r2SCAN predicts that BeCu2Cl4 in I-42m (under 16 GPa pressure) has a volume of 15.4 Å³ per atom. LDA gives CaWO4 in I4_1/a a calculated band gap of 4.05 eV. MACE-MPA-0 (machine-learned potential) predicts that Sr2AgO4 in I4/mmm (remark: without LO-TO splitting) has a top optical phonon of 545 cm⁻¹. r²SCAN+SOC predicts that Si2CGe in P-4m2 (remark: doubtful: it includes the strain energy of another functional's geometry) has an energy of formation of 0.24 eV per atom. LDA gives In4NP2As in P3m1 a volume of 22.8 Å³ per atom. PBEsol gives NaSe in P-62m a density of states within about 0.4 eV of the Fermi level of 0.376 states/eV per atom. r2SCAN predicts that Ba3BPO3 in P6_3/mmc has a lowest optical phonon at the zone centre (negative if imaginary) of 47.21 cm⁻¹, a mean lattice thermal conductivity at 300 K of 1.722 W/(m K) and a lattice thermal conductivity across the c axis at 300 K of 1.800 W/(m K). PBEsol predicts that CdPtAl5 in P4/mmm has a calculated band gap of 0.00 eV. LC-ωPBE gives SiSn in Imm2 (under 1 GPa pressure) a calculated smallest direct gap of 4.745 eV. PBEsol gives Lu2S3 in R-3 a lowest optical phonon at the zone centre (negative if imaginary) of 68.60 cm⁻¹, a mean electronic relative permittivity of 6.360, a long-wavelength refractive index (mean over directions) of 2.522 and a birefringence (extraordinary less ordinary index) of -0.143. HSE06+D3(BJ) gives HgGaI4 in P-1 a calculated band gap of 2.85 eV. PBEsol predicts that HgZnS2 in I-42d (under 4.5 GPa pressure) has a volume of 20.8 Å³ per atom. mBEEF predicts that Al2PBi in I-42d has a hole mass (harmonic mean over directions) of 0.265 m_e. r2SCAN gives Nb5Ni in Cmmm a lowest optical phonon at the zone centre (negative if imaginary) of 92.81 cm⁻¹. PBEsol predicts that La6TlIn3 in Pmm2 has a volume of 30.7 Å³ per atom. As measured, unstrained NiCuSb2 (P-3m1) has a volume of 18.26 Å³/atom (diffraction). rev-vdW-DF2 gives NiCuSb2 in P-3m1 (+1% (11-20) biaxial strain) a volume of 19.4 Å³ per atom. PET-OMat-S (machine-learned potential) gives CaYIr4 in F-43m (+3% (001) biaxial strain) a volume of 18.6 Å³ per atom. HISS predicts that TiS in P63/mmc (-2.4% biaxial strain in the (10-10) plane, other dimensions held) has a lowest optical phonon at the zone centre (negative if imaginary) of 287.8 cm⁻¹. r2SCAN gives HfMnAuRh in F-43m (in the unit cell of HfMnRuRh) a net moment of 1.15 μB per atom. r2SCAN predicts that NiAs-type SnCu in P6_3/mmc (remark: without LO-TO splitting) has a top optical phonon of 230 cm⁻¹. PBEsol gives InSnSb in P3m1 (-1.5% uniaxial strain along [0001]) (remark: without LO-TO splitting) a top optical phonon of 120 cm⁻¹. PBEsol gives Ca6AgAuSn4 in I4/mmm a density of 5.477 g/cm³, a mean distance to the nearest neighbour of 3.206 Å, a lattice constant a of 4.975 Å, a lattice constant c of 24.99 Å and a mean distance from the Sn site to its 14 nearest neighbours of 3.509 Å. As measured, MgGeO3 (ilmenite, R-3) has a bulk modulus of 187 GPa. PBEsol predicts that CaIrO3-type MgGeO3 has a bulk modulus of 178 GPa. r²SCAN+D4 predicts that SrZn2O3 in Immm has a mean electron mass of 0.30 electron masses.